DFT results

Compound, Symmetry, Method, Volume [Å3/atom], experimental value
calcium titanate-type magnesium aluminum oxide, -, DFT (r2SCAN), 8.5, MgAl2O4 (Fd-3m): volume 9.45 Å³/atom (diffraction)
BaNi2Fe2N4, P21/m, DFT (r2SCAN), 12.9, -
AgAlV₂, P4/nmm, DFT (r2SCAN), 15.1, -
Cl₆CoTh, C2/c, r2SCAN+U+rVV10, 24.9, -